Computed values

RuCoPtSi6 (P3m1) | PET-OMat-S (machine-learned potential) | isotropic shear modulus μ (Hill approximation) 39.34 GPa | E_VRH 108.9 GPa | elastic stiffness constant C11 204.0 GPa | elastic stiffness constant C12 115.5 GPa | elastic stiffness constant C13 143.0 GPa | elastic stiffness constant C33 202.2 GPa
TlGa2AlP4 (No. 6) | PET-OMat-S (machine-learned potential) | isotropic shear modulus μ (Hill approximation) 40.03 GPa | E_VRH 100.5 GPa | Poisson's ratio (Voigt–Reuss–Hill average) 0.256 | polycrystalline P-wave velocity 5.171 km s⁻¹ | polycrystalline shear wave velocity 2.963 km s⁻¹ | Debye temperature from elastic constants 347.0 K
MnPtAgPb (F-43m) | MACE-MPA-0 (machine-learned potential) | isotropic shear modulus μ (Hill approximation) 10.04 GPa | E_VRH 29.11 GPa | elastic stiffness constant C11 101.7 GPa | elastic stiffness constant C12 92.65 GPa | elastic stiffness constant C44 16.96 GPa | Poisson's ratio (Voigt–Reuss–Hill average) 0.449
HgLi5 (No. 187) | PET-OMAD-S (machine-learned potential) | isotropic shear modulus μ (Hill approximation) 5.50 GPa | E_VRH 15.00 GPa | elastic stiffness constant C11 25.62 GPa | elastic stiffness constant C12 19.72 GPa | elastic stiffness constant C13 10.03 GPa | elastic stiffness constant C33 33.99 GPa
LiTiO3 (No. 99) | MACE-MPA-0 (machine-learned potential) | isotropic shear modulus μ (Hill approximation) 32.04 GPa | E_VRH 87.84 GPa | elastic stiffness constant C11 233.1 GPa | elastic stiffness constant C12 40.86 GPa | elastic stiffness constant C13 62.86 GPa | elastic stiffness constant C33 222.4 GPa
wurtzite BP (No. 186) | MACE-MPA-0+D3(BJ) (machine-learned potential) | isotropic shear modulus μ (Hill approximation) 103.9 GPa | E_VRH 253.0 GPa | elastic stiffness constant C11 306.9 GPa | elastic stiffness constant C12 96.61 GPa | elastic stiffness constant C13 42.30 GPa | elastic stiffness constant C33 368.6 GPa; vs measured: BP (F-43m): shear modulus = 136 GPa, Young's modulus = 362 GPa (polycrystal, nanoindentation)
Bi2RuFeO6 (No. 12) | MACE-MPA-0 (machine-learned potential) | isotropic shear modulus μ (Hill approximation) 36.64 GPa | E_VRH 98.57 GPa
Ba3ZrHf2O9 (P-3m1) | SevenNet-0+D3(BJ) (machine-learned potential) | isotropic shear modulus μ (Hill approximation) 97.78 GPa | E_VRH 245.0 GPa | elastic stiffness constant C11 291.8 GPa | elastic stiffness constant C12 98.04 GPa | elastic stiffness constant C13 105.8 GPa | elastic stiffness constant C33 283.8 GPa
MgZnAsI (No. 156) | PBE+D3(BJ) | isotropic shear modulus μ (Hill approximation) 10.81 GPa | E_VRH 28.59 GPa | elastic stiffness constant C11 76.06 GPa | elastic stiffness constant C12 32.62 GPa | elastic stiffness constant C13 5.60 GPa
chalcopyrite AgGaSe2 (No. 122) | DFT (r2SCAN) | isotropic shear modulus μ (Hill approximation) 17.59 GPa | E_VRH 47.93 GPa | elastic stiffness constant C11 77.80 GPa | elastic stiffness constant C12 50.05 GPa | elastic stiffness constant C13 50.52 GPa; vs measured: C11 = 80.1 GPa (inelastic neutron scattering), C12 = 51.6 GPa (inelastic neutron scattering), C13 = 52.6 GPa (inelastic neutron scattering)
Sc2InAlN4 (No. 10) | SevenNet-l3i5 (machine-learned potential) | isotropic shear modulus μ (Hill approximation) 83.06 GPa | E_VRH 216.7 GPa | Poisson's ratio (Voigt–Reuss–Hill average) 0.305 | polycrystalline P-wave velocity 7.467 km s⁻¹ | polycrystalline shear wave velocity 3.957 km s⁻¹ | Debye temperature from elastic constants 587.5 K
TaN (I41md) | PET-MAD-S 1.6+D3(BJ) (machine-learned potential) | isotropic shear modulus μ (Hill approximation) 245.5 GPa | E_VRH 570.1 GPa | elastic stiffness constant C11 647.4 GPa | elastic stiffness constant C12 111.8 GPa | elastic stiffness constant C13 100.1 GPa | elastic stiffness constant C33 607.5 GPa; vs measured: TaN (ε, P-62m): Young's modulus = 575.65 GPa (293 K)
HfGeSi2O8 (C2/m) | SevenNet-0 (machine-learned potential) | isotropic shear modulus μ (Hill approximation) 132.5 GPa | E_VRH 336.8 GPa | Poisson's ratio (Voigt–Reuss–Hill average) 0.271 | polycrystalline P-wave velocity 8.175 km s⁻¹ | polycrystalline shear wave velocity 4.582 km s⁻¹ | Debye temperature from elastic constants 715.8 K
Hg2ZnTe3 (No. 156) | Stillinger-Weber (force field) | isotropic shear modulus μ (Hill approximation) 16.13 GPa | E_VRH 43.37 GPa | elastic stiffness constant C11 73.79 GPa | elastic stiffness constant C12 36.83 GPa | elastic stiffness constant C13 32.27 GPa | elastic stiffness constant C33 67.97 GPa
In2Ga4PAs5 (Pm) | PET-MAD-S 1.6 (machine-learned potential) | isotropic shear modulus μ (Hill approximation) 35.71 GPa | E_VRH 89.73 GPa | Poisson's ratio (Voigt–Reuss–Hill average) 0.257 | Vickers hardness (empirical model) 5.392 GPa | polycrystalline P-wave velocity 4.566 km s⁻¹ | polycrystalline shear wave velocity 2.613 km s⁻¹
geikielite (MgTiO3) | rigid-ion Morse (force field) | isotropic shear modulus μ (Hill approximation) 78.89 GPa | E_VRH 204.1 GPa | elastic stiffness constant C11 324.2 GPa | elastic stiffness constant C12 127.8 GPa | elastic stiffness constant C13 81.59 GPa | elastic stiffness constant C33 267.6 GPa
InY2AlN4 (P-4m2) | PET-OMat-S (machine-learned potential) | isotropic shear modulus μ (Hill approximation) 45.32 GPa | E_VRH 120.7 GPa | elastic stiffness constant C11 214.7 GPa | elastic stiffness constant C12 125.5 GPa | elastic stiffness constant C13 103.1 GPa | elastic stiffness constant C33 105.8 GPa
TlBiSSe (P4/mmm) | SevenNet-l3i5 (machine-learned potential) | isotropic shear modulus μ (Hill approximation) 15.32 GPa | E_VRH 41.73 GPa | elastic stiffness constant C11 64.57 GPa | elastic stiffness constant C12 51.70 GPa | elastic stiffness constant C13 28.71 GPa | elastic stiffness constant C33 109.7 GPa
SnSi5C4Ge2 (No. 25) | PET-OMat-S (machine-learned potential) | isotropic shear modulus μ (Hill approximation) 70.80 GPa | E_VRH 179.7 GPa
hexagonal WC | MACE-MPA-0 (machine-learned potential) | isotropic shear modulus μ (Hill approximation) 255.9 GPa | E_VRH 655.1 GPa | elastic stiffness constant C11 833.6 GPa | elastic stiffness constant C12 306.1 GPa | elastic stiffness constant C13 313.0 GPa | elastic stiffness constant C33 942.7 GPa; vs measured: shear modulus = 262 GPa (298 K), Young's modulus = 720 GPa (298 K), C11 = 720 GPa (single crystal, ultrasonic pulse-echo), C12 = 254 GPa (single crystal, ultrasonic pulse-echo), C13 = 267 GPa (single crystal), C33 = 972 GPa (single crystal)
Li2CoTiO4 (No. 2) | rigid-ion Morse (force field) | isotropic shear modulus μ (Hill approximation) 69.40 GPa | E_VRH 177.2 GPa | highest Gamma-point phonon wavenumber of the calculated cell 777.3 cm^-1 | relative energy vs. C2/m ordering -23.48 meV/atom
ScInN2 (No. 156) | PET-OMat-S (machine-learned potential) | isotropic shear modulus μ (Hill approximation) 50.11 GPa | E_VRH 133.0 GPa | elastic stiffness constant C11 211.4 GPa | elastic stiffness constant C12 105.2 GPa | elastic stiffness constant C13 90.90 GPa | elastic stiffness constant C33 166.7 GPa
Ga4P2AsSb (P-42m) | GFN1-xTB (tight binding) | isotropic shear modulus μ (Hill approximation) 29.73 GPa | E_VRH 77.13 GPa | elastic stiffness constant C11 91.96 GPa | elastic stiffness constant C12 50.40 GPa | elastic stiffness constant C13 48.57 GPa | elastic stiffness constant C33 91.26 GPa
BaMnSn2 (No. 139) | PET-OMat-S (machine-learned potential) | isotropic shear modulus μ (Hill approximation) 14.19 GPa | E_VRH 36.99 GPa | Poisson's ratio (Voigt–Reuss–Hill average) 0.303 | polycrystalline P-wave velocity 2.990 km s⁻¹ | polycrystalline shear wave velocity 1.589 km s⁻¹ | Debye temperature from elastic constants 167.0 K